First-principles data

| Crystal | Symmetry | System | Theory | Remark | Result | expt. |
|---|---|---|---|---|---|---|
| EuF3 | Pnma | - | HSE06+D3 | - | lattice constant a 6.605 Å; lattice constant b 6.987 Å; lattice constant c 4.362 Å | a = 6.616, b = 7.013, c = 4.392 Å (diffraction, on the paper's own axes) |
| dolomite calcium magnesium carbonate | R-3, No. 148 | - | vdW-DF3-opt2 | - | volume 10.7 Å³/atom | volume = 10.69 Å³/atom (diffraction) |
| Dy4GaSbS9 | Aea2 | - | HSE06+D3 | 4f levels left out | theoretical band gap 3.03 eV | band gap = 2.58 eV (orthorhombic) |
| TlBiS2 | R-3m | on the r2SCAN+rVV10 structure | r²SCAN+rVV10 with independent particles and HSE06's gap, where absorption reaches 1 per μm | - | theoretical optical gap 1.17 eV | band gap = 0.4 eV |
| AlB2-type HfB2 | P6/mmm | - | rVV10 | - | formation energy -0.93 eV/atom | formation enthalpy = -328.5 kJ/mol (298 K, fluorine bomb calorimetry) |
| mixed-valence perovskite CsAuCl3 | - | r2SCAN+rVV10 optimized structure | LC-ωPBE | - | theoretical band gap 5.13 eV | - |
| cubic rubidium hexaiodotellurate | - | - | rev-vdW-DF2 | - | volume 43.2 Å³/atom | - |
| Mg2Si | Fm-3m | - | r²SCAN+rVV10 | - | isotropic shear modulus 51.5 GPa; isotropic Young's modulus 120 GPa; isotropic Poisson's ratio 0.162; elastic constant C11 129 GPa; elastic constant C12 23.9 GPa; elastic constant C13 23.9 GPa | shear modulus = 47.6 GPa (Voigt average from measured stiffnesses), Young's modulus = 120 GPa (antifluorite), Poisson's ratio = 0.18, C11 = 121 GPa, C12 = 22 GPa |
| body-centered orthorhombic beryllium hydride | - | - | PET-OMATPES (a learned potential that was trained on r²SCAN), at its own relaxed structure and not DFT's | - | volume 7.9 Å³/atom | volume = 8.09 Å³/atom (diffraction) |
| orthorhombic TiPd martensite | - | - | vdW-DF2 | - | spin moment of Ti 0.00 μB | - |
| dimorphite (As4S3) | Pnma | - | vdW-DF2 | - | formation energy -0.14 eV/atom | - |
| terbium iron garnet (Tb3Fe5O12) | - | - | BEEF-vdW | - | volume 12.3 Å³/atom | volume = 12.02 Å³/atom (diffraction) |
| Ag6Mo10O33 | P-1 | - | PBE+D3 | - | electronic permittivity 5.42 | - |
| tetragonal bismuth chloride oxide | P4/nmm, No. 129 | r2SCAN+rVV10 optimized structure | HSE | - | theoretical band gap 3.58 eV | band gap = 3.46 eV (matlockite (PbFCl type), single crystal, indirect) |
| L12 LuPd3 | - | - | r²SCAN | - | formation energy -0.89 eV/atom | - |
| K2Mn(SO4)2·2H2O | P-1 | - | HSE06+D3 | D3 may have made this false | theoretical band gap 6.02 eV | - |
| Cs2AgF4 | Cmce | - | LAK | - | net magnetic moment 0.14 μB/atom | saturation moment per atom = 0.1286 μB (saturation magnetization) |
| lithium cesium sulfate (CsLiSO4) | Pnma, No. 62 | - | RPBE | - | lattice constant a 9.311 Å; lattice constant b 5.635 Å; lattice constant c 9.876 Å | a = 8.82, b = 5.456, c = 9.456 Å (diffraction, on the paper's own axes) |
| alpha-potassium hydrogen difluoride | I4/mcm, No. 140 | - | revPBE+D3 | without LO-TO splitting | highest zone-center phonon frequency 1408 cm-1 | highest zone-centre phonon = 1450 cm⁻¹ (infrared absorption between 90 and 293 K) |
| CsInCl3 | I4/m, No. 87 | - | BLYP | - | lattice constant a 8.018 Å; lattice constant c 11.576 Å | - |
| antifluorite Be2B | Fm-3m | - | revPBE | - | lattice constant a 4.597 Å | a = 4.661 Å (fluorite type) |
| Bi4GeTe7 | P-3m1 | - | vdW-DF-cx | - | formation energy -0.20 eV/atom | formation enthalpy = -191 kJ/mol (quantitative DTA) |
| c-boron phosphide | - | at the r²SCAN equilibrium geometry | PBE0 | - | theoretical least direct gap 5.01 eV | BP (F-43m): smallest direct gap = 4.25 eV (film, photo- and electroreflectance) |
| L12 Cu3Au | Pm-3m, No. 221 | - | HSE06+D3 | - | bulk modulus 168 GPa | bulk modulus = 152 GPa |